DFT results

crystal  space group  method  atomic volume [Å³ per atom]  measured
Fe2GeSi  P21  GGA-PBE  12.0  -
SnGeSb2Te2Se3  Cm, monoclinic  r²SCAN  29.9  -
CaCd2As2  P-3m1, trigonal  PET-MAD-S 1.6 (machine-learned potential)  24.2  volume 23.99 Å³/atom (diffraction)
scheelite-type AgO4I  -  r²SCAN  14.2  volume 14.51 Å³/atom (diffraction)
Co5Ni  P2/m, monoclinic  MEAM (force field)  11.0  -
cubic SrF2  -  r²SCAN  16.2  volume 15.54 Å³/atom (diffraction)
zincblende Si0.5Ge0.5  -  GGA-PBE  22.0  -
Rb2Cu2Cl3Br3  Cm, monoclinic  PET-OMat-S (machine-learned potential)  29.2  -